DFT results

compound	symmetry	system	measured	theory	remark	result
rock-salt hafnium mononitride	Fm-3m	-	volume = 11.53 Å³/atom (diffraction)	GGA-PBE	-	mean atomic volume 11.8 Å³ per atom
Ga5AlSbP5	Cm	-	-	PET-MAD-S 1.6 (machine-learned potential)	-	isotropic shear modulus μ (Hill approximation) 43.97 GPa; Hill-averaged Young's modulus 109.7 GPa; largest normal-mode wavenumber at the simulation cell's Brillouin-zone center 442.9 cm^-1; Ga5AlSb6–Ga5AlP6 mixing energy (Cm endmembers as reference) 40.32 meV/atom
GePb3C3Sn	Cm	-	-	PET-OMAD-S (machine-learned potential)	-	mean atomic volume 20.5 Å³ per atom
TiTaSi4(1 1 0) slab	F222	slab thickness = 6.2 Å	-	GGA-PBEsol	-	average DOS within approximately ±0.2 eV of the Fermi level 0.661 states/eV per atom
hafnium zirconate	Pc	-	-	GGA-PBE	-	shortest interatomic distance 2.041 Å
SnSi2	Imm2	-	-	PET-MAD-S 1.6 (machine-learned potential)	-	mean atomic volume 24.7 Å³ per atom
3R-molybdenum(IV) sulfide	-	-	volume = 17.68 Å³/atom (diffraction)	DFT-LDA	-	mean atomic volume 16.9 Å³ per atom
manganese selenophosphate	C2/m	-	MnPSe3 (R-3): ordered moment = 4.74 μB (for Mn, 4.2 K, neutron powder diffraction)	r2SCAN+rVV10	not the ground state	largest single-site spin moment (m_max) 4.428 μ_B